Ti6Al2P (titanium aluminum phosphide) (P-62m, #189) by PET-OMat-S (machine-learned potential) → E_f -0.56 eV/atom
Hf2Zr3S7Se3 (P3m1, #156) by rev-vdW-DF2 → E_f -1.61 eV/atom
LaCuF6 (lanthanum copper fluoride) (R-3, #148) by r2SCAN → E_f -3.02 eV/atom
Sc-Mn-Ir compound ScMnIr (Imma, #74) by r2SCAN (remark: doubtful: it includes the strain energy of another functional's geometry) → E_f -0.73 eV/atom
Y4Sn5Ge (yttrium tin germanide) (C2/m, #12) by PBEsol → E_f -0.70 eV/atom
Ga2AlSb3 (gallium aluminum antimonide) (Cm, #8) by PET-OMat-S+D3(BJ) (machine-learned potential) → E_f -0.08 eV/atom
CaMgCu2As2 (calcium magnesium copper arsenide) (P-3m1, #164) by PBEsol → E_f -0.59 eV/atom
CeNi3B2 (cerium nickel boride) (P6/mmm, #191) by r2SCAN → E_f -0.36 eV/atom
Sn2ZrS4Se2 (Cm, #8) by rev-vdW-DF2 → E_f -0.80 eV/atom
Mo-Hg compound Mo3Hg (Pm-3n, #223) by MS-B86bl → E_f 0.33 eV/atom
MgScAlHfO6 (R3) by r2SCAN+rVV10 → E_f -3.58 eV/atom
Co4CuNiAl2 (Cmmm) by PET-OMat-S (machine-learned potential) → E_f -0.19 eV/atom
Fe-Pt compound FePt3 (I4/mmm, #139) by r2SCAN → E_f -0.25 eV/atom; vs measured: FePt3 (Pm-3m): formation enthalpy = -82.6 kJ/mol (give or take 0.024)
MnIrCoPb (F-43m) by PET-OMat-S (machine-learned potential) → E_f 0.23 eV/atom
GeSb4S7 (P-3m1, #164) by rev-vdW-DF2 → E_f -0.33 eV/atom
Ru3Cu4 (R3m) by PBEsol → E_f 0.19 eV/atom
InGaBi2 (I-42d) by r2SCAN → E_f -0.05 eV/atom
SnTiPtSe6 (tin titanium platinum selenide) (P-31c, #163) by r2SCAN+D3(BJ) → E_f -0.66 eV/atom
Ru-Al compound Ru3Al5 (C2/m, #12) by PET-OMat-S (machine-learned potential) → E_f -0.55 eV/atom
Ag4CuIn3 (P3m1) by PBEsol → E_f 0.05 eV/atom
Hg4Zn3Te7 (mercury zinc telluride) (R3m, #160), R3m configuration, 14% heteroatomic pairs by PET-OMAD-S (machine-learned potential) → E_f -0.23 eV/atom
Tl2SnCl6 (thallium tin chloride) (Fm-3m, #225) by r2SCAN → E_f -1.23 eV/atom
InScO3 (indium scandium oxide) (R3m, #160) by r2SCAN → E_f -2.78 eV/atom
Ta2P (tantalum phosphide) (Pnma, #62) by PET-OMat-S (machine-learned potential) → E_f -0.68 eV/atom
Ni-In compound Ni4In3 (I4/mmm, #139) by SOGGA11 → E_f -0.03 eV/atom
Au2KPO4 (I-42m, #121) by SevenNet-0 (machine-learned potential) → E_f -1.23 eV/atom
NpPd2Si2 (neptunium palladium silicide) (I4/mmm, #139) by PBEsol (remark: not the ground state) → E_f -0.56 eV/atom
SnSiGe2 (Pmm2, #25) by MACE-MPA-0 (machine-learned potential) → E_f 0.08 eV/atom
FeCoRuGe (iron cobalt ruthenium germanide) (P3m1, #156), P3m1 configuration, 67% heteroatomic pairs by N12 (remark: doubtful: it includes the strain energy of another functional's geometry) → E_f -0.25 eV/atom
YAgPb (P63/mmc) by SevenNet-0 (machine-learned potential) (remark: doubtful: it relaxed to a cell whose proportions differ from the given one's by over 8%) → E_f -0.42 eV/atom
B4NPSb2 (R3m) by PBEsol → E_f 0.43 eV/atom
BaAgCuSe2 (Cmme) by r2SCAN → E_f -1.00 eV/atom